Simulation summary

* Cs₃MoO₃H₃ (space group R3, No. 146), +1% uniaxial strain along [1-100]: r2SCAN electron effective mass 1.17 m0
* Ba₄SbBr₅ (space group C2/m, No. 12): PBEsol (remark: without LO-TO splitting) highest-frequency Γ mode without LO–TO splitting 122 cm⁻¹
* Sn₄Cd₂S₃Te₃ (space group P3m1, No. 156): r2SCAN mass per unit volume 6.075 g cm⁻³, average nearest-neighbour interatomic distance 2.959 Å, a-axis length 4.257 Å, cell parameter along the c axis 20.53 Å, average distance from the Cd site to its 6 nearest neighbors 2.928 Å
* Ag5SbO4Te (space group P4/nmm): HSE06 calculated smallest direct gap 1.135 eV
* NbMo₂CrN₄ (space group P3m1, No. 156): LDA density of electronic states g(E) within roughly 0.2 eV on either side of the Fermi level 0.545 states/eV per atom
* monoclinic ZnWO₄: PBEsol (remark: doubtful) harmonic average of the effective mass of holes over crystal directions 1.069 m0
* Sr3Ga (space group P4/mmm): PBEsol atomic volume 39.3 Å³ per atom
* KTaO₃ (space group Pm-3m, No. 221): mTASK electron effective mass 0.43 m0 [experiment: electron mass 0.5 m_e (density-of-states, degenerate n-type, Schottky barrier tunnelling)]
* MnFeGe₂ (space group P4/mmm, No. 123): PBEsol atomic volume 11.8 Å³ per atom
* VHfCN (space group R3m, No. 160), -1.5% uniaxial strain along [1-100]: PBEsol atomic volume 10.1 Å³ per atom
* Ag₃Sn (space group P6₃/mmc, No. 194): r2SCAN-L atomic volume 19.3 Å³ per atom [experiment: Ag3Sn (Pmmn): volume 18.49 Å³/atom (diffraction)]
* delafossite LaCuO₂ (space group R-3m, No. 166), +3% biaxial strain in the (11-20) plane: HSE06 electron effective mass 0.75 m0
* TaCo₄Al₅ (space group P4/mmm, No. 123): HSE06 B_0 192 GPa
* SrCaPd₂Al₄Si₂ (space group C2, No. 5), -2.4% biaxial strain in the (100) plane: PBEsol atomic volume 18.3 Å³ per atom
* AuAlSTe (space group I2₁2₁2₁, No. 24): r2SCAN electron effective mass 0.13 m0
* Ta₅WRu₄ (space group P4/mmm, No. 123): HSE06 (remark: without LO-TO splitting) highest-frequency Γ mode without LO–TO splitting 212 cm⁻¹
* C₁₆H₂₄B₂P₂ (space group P-1, No. 2), at 0.5 GPa: HSE06+D3(BJ) electron effective mass 2.06 m0
* CuC₂N₃ (space group Cmcm, No. 63), +3.6% shear strain between [001] and [100]: HSE06+BSE median optical transition energy E_med 5.224 eV
* ZrGaAl₂ (space group I4/mmm, No. 139): PET-OMAD-S (machine-learned potential) Voigt–Reuss–Hill shear modulus 74.70 GPa, E_VRH 179.3 GPa, elastic constant C11 184.4 GPa, elastic constant C12 98.15 GPa, elastic constant C13 38.13 GPa, elastic constant C33 187.0 GPa
* low cristobalite (SiO₂): MVS harmonic average of the effective mass of holes over crystal directions 1.814 m0
* YLuN₂ (space group P-3m1, No. 164), at 4 GPa: MS1 (remark: doubtful) optical constant k at λ = 589 nm 0.834
* RbNiO₆I (space group P312, No. 149), on the lattice of KNiO6I: r2SCAN B_0 84 GPa
* CaZnBiSb (space group I4/mmm, No. 139): PET-OMat-S (machine-learned potential) formation energy from the elements -0.44 eV atom⁻¹
* Ti₃Nb₃C₄ (space group P3m1, No. 156): r2SCAN atomic volume 13.0 Å³ per atom
* ScFeC2 (space group Amm2), on the lattice of ErFeC2: HSE03 calculated band-gap energy 0.00 eV
* Zr5Ru4Co (space group P4/mmm): r2SCAN a-axis length 3.254 Å, cell parameter along the c axis 16.09 Å, mass per unit volume 8.963 g cm⁻³, average nearest-neighbour interatomic distance 2.800 Å, shortest Zr–X distance (X in the first shell) 2.767 Å, maximum distance from Zr to its first-shell neighbors 3.254 Å
* NbMo₂CrN₂ (space group P4mm, No. 99), +1% biaxial strain in the (001) plane: PBEsol magnetization M 0.31 μ_B/atom
* WPtNi₆ (space group P4/mmm, No. 123): PBEsol atomic volume 11.6 Å³ per atom
* NaCd2InS4 (space group Fmm2): PBEsol atomic volume 25.4 Å³ per atom
* NbMoTe₄ (space group Amm2, No. 38), +1.6% uniaxial strain along [100], other dimensions held: rev-vdW-DF2 density of electronic states g(E) within roughly 0.2 eV on either side of the Fermi level 0.611 states/eV per atom, strain energy per atom 2.194 meV atom⁻¹, uniaxial stress σ (positive in tension) 1.816 GPa
* Y₃Zn₂In₃ (space group P-62m, No. 189): HSE06 (remark: doubtful: it relaxed to a cell whose proportions differ from the given one's by over 8%) atomic volume 24.3 Å³ per atom
* Ba₅Ga₅Sn (space group P-6m2, No. 187): HSE06 density of electronic states g(E) within roughly 0.4 eV on either side of the Fermi level 0.293 states/eV per atom